DD-r²SCANH run on Li3RhH4 (Cmcm) finished: computed widest band gap in the vicinity of the Fermi level = 0.905 eV, computed HOMO-LUMO gap = 0.905 eV
PBEsol0 run on wurtzite-stannite Ag2HgSnSe4 (remark: doubtful) finished: computed widest band gap in the vicinity of the Fermi level = 0.519 eV, computed HOMO-LUMO gap = 0.519 eV
HSE run on chalcopyrite CdGeP2 (I-42d), substitutional Au on the Ge site, 1 out of 10 finished: computed widest band gap in the vicinity of the Fermi level = 1.120 eV, computed HOMO-LUMO gap = 0.000 eV; vs measured: undoped CdGeP2 (I-42d): band gap = 1.8 eV
DD-RSH-CAM run on RbScGeBr6 (P312) finished: computed widest band gap in the vicinity of the Fermi level = 5.415 eV, computed HOMO-LUMO gap = 5.415 eV